1. bismuth tetroxide in P2/c: r2SCAN net moment 0.00 μB/atom
2. DyScGe in I4/mmm: r2SCAN energy of formation -0.85 eV/atom
3. LiZr3I6 in P-1: r2SCAN+D3 volume 31.7 Å³/atom
4. Cs2PbZnF6 in P4mm: PBE0 calculated band gap 4.90 eV
5. BiSiS3 in Pc: r2SCAN+rVV10 volume 23.2 Å³/atom
6. elpasolite K2NaScF6 in Fm-3m: r2SCAN0 volume 14.8 Å³/atom; vs observed: volume 15.20 Å³/atom (diffraction)
7. β-manganese(II) pyrovanadate in C2/m: PBE+U volume 13.4 Å³/atom; vs observed: volume 12.85 Å³/atom (diffraction)
8. YPb3 in Pm-3m: r2SCAN ratio of the density of states at the Fermi level to its mean on the fuller side 1.09, mean density of states on the fuller side 0.60 per eV per atom
9. KNaIrO4 in C2/c: r2SCAN+rVV10 largest atomic moment 1.03 μB, magnetisation 0.34 T
10. RhTeCl in P3m1: r2SCAN+rVV10 volume 23.3 Å³/atom
11. CoRh in P63/mmc: PBEsol volume 12.2 Å³/atom
12. TiPd in Cmcm: r2SCAN volume 15.8 Å³/atom; vs observed: TiPd (Pm-3m): volume 16.08 Å³/atom (diffraction)
13. K2Na2TiS4 in P-4: r2SCAN net moment 0.00 μB/atom
14. Ba2PbHfO6 in R-3: HSE06 energy of formation -2.57 eV/atom
15. mercury oxide in Ibca: r2SCAN+D4 density 10.49 g/cm³; vs observed: HgO (montroydite, orthorhombic, Pnma): density 11.14 g/cm³
16. RbFeBrCl2 in Ibam: r2SCAN volume 25.9 Å³/atom
17. GdPdSi in Pnma: r2SCAN energy of formation -0.96 eV/atom
18. terbium oxide telluride in I4/mmm: PBE energy of formation -2.95 eV/atom
19. VSiO(PO4)2 in P4/ncc: r2SCAN+U (remark: the magnetic order is undecided) largest atomic moment 0.73 μB, magnetisation 0.00 T, lead of parallel spins over the best other order 0.0 meV per magnetic atom
20. MgTi2VPd2 in P4/mmm: r2SCAN shear modulus 47 GPa, Young's modulus 126 GPa
21. VMnB in Cmcm: r2SCAN energy of formation -0.53 eV/atom
22. MgBeC in F-43m: PBE volume 10.1 Å³/atom
23. Ra4AcSbPo4 in I4/mmm: r2SCAN+rVV10 energy of formation -1.64 eV/atom
24. Li3AlP2 in I-42d: r2SCAN density 1.89 g/cm³, energy above competing phases 9 meV/atom, cohesive energy 3.37 eV/atom; vs observed: Li3AlP2 (orthorhombic CaF2 superstructure, Ibca): density 1.9 g/cm³ (pycnometry)